crystal  space group  system  theory  result  observed
Cu3FeS4  I-42m, #121  -  HSE06  calculated band gap 0.00 eV  -
Li8CuTa7O24  P1, #1  -  r2SCAN  volume 10.3 Å³ per atom  -
(103) YZrRu2 surface  P4/mmm, #123  -  r2SCAN  work function 3.44 eV  -
Ca2V3O8  C2/m, #12  -  r2SCAN+rVV10  formation energy -2.97 eV per atom  -
RbKAg2  Cmcm  -  r2SCAN+rVV10  elongation of the equilibrium shape 1.01; flatness of the equilibrium shape 2.87; share of the equilibrium shape on its main form of face 54 %; mean surface energy of the equilibrium shape 0.20 J/m²; formation energy of a 5 nm particle 0.188 eV per atom; sphericity of the equilibrium shape 0.77  -
skutterudite RhSb3  -  -  r2SCAN  formation energy -0.44 eV per atom  formation enthalpy -140 kJ/mol (give or take 0.022, by direct synthesis calorimetry)
Tl5Ag3(P2S6)2  C2/c  Pd on Ag's site  the study of a defect (r2SCAN+rVV10, against HSE06's band edges)  defect's formation energy in mid-gap, under the growth that favours it 0.86 eV  -
VCo2Ni  P4/mmm, #123  -  r2SCAN  largest atomic moment 1.12 μB; magnetisation 0.24 T; size of the spin polarisation at Fermi level 86 %  -
Mg5HgO6  C2/m, #12  -  r2SCAN  calculated band gap 2.13 eV  -
BaSiO3  P21/c, #14  -  HSE06  calculated least direct gap 6.57 eV  -
Pa3Si  Pm-3m, #221  -  r2SCAN  magnetic moment 0.00 μB per atom  -
Cu9Se8  R3m  -  r2SCAN+rVV10  formation energy -0.16 eV per atom  -
ThAl12  I4/mmm, #139  -  r2SCAN  density 4.08 g/cm³; energy above competing phases 20 meV/atom; cohesive energy 3.88 eV/atom; states at Fermi level 0.42 per eV per atom  -
SrAu10Zn2  Fmmm, #69  -  r2SCAN  shear modulus 17 GPa; Young's modulus 49 GPa  -
Ti2CrPd  P4/mmm, #123  -  r2SCAN  volume 14.7 Å³ per atom  -
Zr8N  P-3m1  no spin  r2SCAN  volume 21.4 Å³ per atom  -
Cu3AsS4  Pmn21, #31  -  r2SCAN+rVV10  density 4.58 g/cm³; energy above competing phases 25 meV/atom; cohesive energy 3.76 eV/atom  density 4.37 g/cm³ (orthorhombic, experimental)
Cd2ZnO3  P-3m1, #164  -  HSE06+D3  calculated least direct gap 1.72 eV; calculated band gap with spin-orbit coupling 1.35 eV; density 8.10 g/cm³; energy above competing phases 63 meV/atom  -
Sr3Pd2Bi3  Cmcm, #63  -  r2SCAN  magnetic moment 0.00 μB per atom  -
FeCo5Ga2  P4/mmm  -  r2SCAN  largest atomic moment 3.05 μB; magnetisation 1.37 T; size of the spin polarisation at Fermi level 9 %; lead of parallel spins over the best other order 96 meV per magnetic atom  -
baddeleyite-type TaON  -  -  DD-RSH-CAM with spin-orbit coupling  calculated band gap 3.33 eV  band gap 2.4 eV
UCu5Al7  Imm2, #44  -  r2SCAN  mean energy of a set of vacancies 1.15 eV  -
KZn2(BO3)Cl2  R32  -  the study of doping limits (r2SCAN, against HSE06's band edges)  n-type doping limit below the conduction-band bottom 1.01 eV  -
Hf36Si17C18Sb  P-6m2  -  r2SCAN  volume 15.6 Å³ per atom  -
(001) Sr3Ga2O6 surface  I4/mmm, #139  -  r2SCAN+rVV10  surface energy 0.90 J/m²  -
Sc3GaO6  R-3  -  DD-RSH-CAM with spin-orbit coupling  calculated band gap 7.85 eV  -
Hf5FeSb2  I4/mcm  -  r2SCAN  density 12.07 g/cm³; energy above competing phases 18 meV/atom; cohesive energy 5.64 eV/atom; states at Fermi level 0.74 per eV per atom  -
Dy3Au3Bi4  I-43d, #220  -  r2SCAN  density 12.40 g/cm³; energy above competing phases 8 meV/atom  -
ZnInAsSe  Pmn21  -  r2SCAN  volume 25.6 Å³ per atom  -
Al7IrW12O48  P1, #1  -  r2SCAN  density 5.26 g/cm³; energy above competing phases 27 meV/atom; cohesive energy 6.37 eV/atom  -
zinc-blende GeSi  F-43m  (110) surface  HSE06, as a correction to r2SCAN+rVV10  ionisation energy by HSE06 5.12 eV; electron affinity by HSE06 4.04 eV  -
LiScSb  P4/nmm  (001) surface  r2SCAN+rVV10  surface energy 0.38 J/m²  -